Calculated properties

PbBe3S3Se (Pmm2) by HSE → formation energy -0.77 eV/atom
Mn3N2 (I4/mmm) by MACE-MPA-0 (machine-learned potential) → formation energy -0.28 eV/atom; vs measured: formation enthalpy -191.6 kJ/mol, or -0.39722 eV/atom (η, 298 K)
Rh10SiGe5 (Pm) by PET-OMAD-S (machine-learned potential) → formation energy -0.57 eV/atom
Cs3RbOCl2 (Immm) by DFT-LDA → formation energy -1.74 eV/atom
Co2Pd (P-3m1) by GGA-PBEsol → formation energy 0.09 eV/atom
IrBi2 (C2/m) by HSE → formation energy -0.09 eV/atom
LiSnNO (Pmmn) by r²SCAN → formation energy -1.11 eV/atom
In6AlAs6Bi (R3m) by GGA-PBEsol → formation energy -0.14 eV/atom
Fe2CoSn (F-43m) by PET-OMat-S (machine-learned potential) → formation energy 0.01 eV/atom
TiW3S6Se2 (R-3m) by PET-OMAD-S (machine-learned potential) → formation energy -0.67 eV/atom
CaSn2O5 (C2/c) by vdW-DF-cx (remark: doubtful: it includes the strain energy of another functional's geometry) → formation energy -2.12 eV/atom
AgCo7 (P-6m2) by SevenNet-l3i5 (machine-learned potential) → formation energy 0.18 eV/atom
KMnC3N3 (Fm-3m) by GGA-PBEsol → formation energy -0.15 eV/atom
Mg3CdO4 (R-3m) by MS1 (remark: doubtful: it includes the strain energy of another functional's geometry) → formation energy -2.35 eV/atom
LiBaTeF (P4/nmm) by r²SCAN → formation energy -2.61 eV/atom
ZrAg6Al (P4/mmm) by r²SCAN → formation energy 0.00 eV/atom
ScCu5Sb (P4/mmm) by PBEsol+SOC → formation energy 0.06 eV/atom
VSb3Te8 (R-3m) by vdW-DF2 → formation energy -0.05 eV/atom
V2Ta3Nb2C7 (R3m) by PET-OMAD-S (machine-learned potential) → formation energy -0.60 eV/atom
In8Bi2AsP3 (Pm) by r2SCAN+rVV10 → formation energy -0.10 eV/atom
Pd3NiGe4 (Pm) by MACE-MPA-0 (machine-learned potential) → formation energy -0.40 eV/atom
Pt4Co2PdNi (Amm2) by r²SCAN → formation energy -0.06 eV/atom
Pd4AgAu2 (C2), atomic ordering with C2 symmetry by PET-OMat-S (machine-learned potential) → formation energy -0.08 eV/atom
Fe3As (Pm-3n) by GGA-PBEsol → formation energy -0.08 eV/atom
Au4CdHgBr8 (Amm2) by optB88-vdW (remark: doubtful: it relaxed to a cell whose proportions differ from the given one's by over 8%) → formation energy -0.49 eV/atom
C12H24N2Se2 (P-1) by PBEsol+D3(BJ) (remark: doubtful: it includes the strain energy of another functional's geometry) → formation energy -0.14 eV/atom
Ta3NbC4 (Fmm2) by r2SCAN+rVV10 (remark: doubtful: it includes the strain energy of another functional's geometry) → formation energy -0.29 eV/atom
TiFeO3 (R-3c) by DFT-LDA (remark: not the ground state; doubtful: it includes the strain energy of another functional's geometry) → formation energy -2.19 eV/atom; vs measured: TiFeO3 (R-3): formation enthalpy -1237 kJ/mol, or -2.565 eV/atom (298 K, Kubaschewski's thermochemical tables)
Y4Sb3Te (Pmm2) by GGA-PBEsol → formation energy -1.21 eV/atom
TaPtSi (P-62m) by SevenNet-l3i5 (machine-learned potential) → formation energy -0.65 eV/atom
CrMoSi3C5 (R3m) by r²SCAN → formation energy 0.06 eV/atom
Ta2MoCoIr2Si3 (Amm2) by GGA-PBEsol → formation energy -0.67 eV/atom